Computed values

Q: What does rVV10 give for monoclinic NbOBr3 (niobium oxide tribromide) [C2/m, monoclinic] (in the PaOBr3 lattice) (remark: without LO-TO splitting)?
A: The highest optical phonon frequency at Γ is 617 1/cm.

Task: estimate the WC result for rhombohedral Hg2 Se1 Te1 [R3m, rhombohedral].
Answer: volume 32.1 Å³/atom

Q: What does PBE give for hexagonal NbN (niobium(III) nitride) [P6_3mc, hexagonal]?
A: The basal-plane ρλ is 30.40 10⁻¹⁶ Ω m², the c-axis resistivity scaling figure of merit (ρ0λ) is 22.40 10⁻¹⁶ Ω m² and the energy relative to the P63/mmc phase is 361.0 meV per atom.

Task: estimate the PBEsol result for trigonal Al1 As3 Ga2 [P3m1, trigonal].
Answer: calculated electronic band gap 0.71 eV

Q: What does SCAN give for fcc calcium metal?
A: The electronic density of states near the Fermi level (within about 0.2 eV) is 1.198 states/eV per atom, the mean Fermi speed is 4.359 10⁵ m/s, the direction-averaged Drude plasma frequency is 4.465 eV and the orientationally averaged ρλ figure of merit is 12.94 10⁻¹⁶ Ω m².

Q: What does MS2 give for trigonal Ba1 Cd2 P2 [P-3m1, trigonal]?
A: The calculated direct band gap is 0.991 eV.
When it is measured, the band gap is 1.46 eV (powder, photoluminescence).

Task: estimate the PBE result for rhombohedral As2 Ga7 P4 Sb1 [R3m, rhombohedral] (+1.5% uniaxial strain parallel to [0001]).
Answer: strain energy per atom 1.929 meV per atom and stress along the uniaxial loading direction (positive for tension) 1.866 GPa

Q: What does revPBE+D3 give for rhombohedral Bi1 Sb1 Se2 Te1 [R3m, rhombohedral] (+0.75% (0001) biaxial strain)?
A: The calculated direct band gap is 0.364 eV.
Experimentally, unstrained Bi1 Sb1 Se2 Te1 (tetradymite solid solution, R-3m) has a band gap of 0.3 eV (77 K, scanning tunneling spectroscopy).